Calculated properties

With G0W0 with spin-orbit coupling, we obtain for Ruddlesden–Popper Sr3Ti2O7 (space group I4/mmm) a calculated band gap of 3.9 eV. As measured, Sr3Ti2O7 (I4/mmm) has a band gap of 3.22 eV (powder, photoelectrochemical photocurrent spectrum). Calculations on AgTmSe2 (space group P212121, #19) with r²SCAN (remark: 4f moments left out) yield a net magnetic moment of 0.0 μB/atom. Calculations on CuRh4 (space group R-3m, #166) with r²SCAN yield a width of the hyperbolic range of photon energy of 0.00 eV, a chroma C* of 3, a lightness L* of 91, a redness a* of 1, a yellowness b* of 3 and a least plasma energy over polarisations of 6.39 eV. Calculations on Bi2Te2Se (space group R-3m, #166) (temperature: 600, bands: hse06, doping: 19) with Boltzmann transport at a constant relaxation time (r2SCAN's bands fitted to HSE06's, with spin-orbit coupling) yield a Seebeck coefficient with 10¹⁹ holes per cm³ at 600 K from the bands alone of 336 μV/K, a conductivity mass with 10¹⁹ holes per cm³ at 600 K of 0.17 mₑ, a complexity factor with 10¹⁹ holes per cm³ at 600 K of 10.6, a peak power factor with holes at 600 K for 10 fs of 45.8 μW/(cm K²), a peak power factor with holes at 600 K for 10 fs along the best axis of 55.2 μW/(cm K²) and a ratio of the best axis's peak power factor with holes at 600 K to the worst axis's at that doping of 2.0. Calculations on Zr5N2 (space group C2/c, #15) with r²SCAN yield a phonon-limited resistivity at 300 K along the best direction of 81.65 μΩ cm. With r²SCAN, we obtain for Zn5Te4Se (space group I-4, #82) (temperature: 300) a lattice thermal conductivity along c at 300 K by the Boltzmann equation in r2SCAN of 11.22 W/(m K). With PBEsol, we obtain for Ti2C (dititanium carbide) (space group Fd-3m, #227) a volume of 13 Å³/atom. With r2SCAN+U, we obtain for double perovskite WFeCa2O6 (space group P21/c, #14) a net magnetic moment of 0.0 μB/atom. With HSE06, we obtain for h-yttrium indium oxide a calculated least direct gap of 3.90 eV and a calculated band gap with spin-orbit coupling of 3.60 eV. As measured, it has a band gap of 3.8 eV (powder, diffuse reflectance edge). Calculations on calcite-type scandium borate (space group R-3c, #167) with HSE06 yield a formation energy of -3.2 eV/atom. With r2SCAN+rVV10, we obtain for GaPr4Ge3 (space group Pmm2, #25) a volume of 26 Å³/atom. Calculations on Ba2SiO4 (barium orthosilicate) (space group Pnma, #62) with r²SCAN yield a formation energy of -3.2 eV/atom. In experiments on Ba2SiO4 (Pnma), the formation enthalpy is -2287.8 kJ/mol (298 K).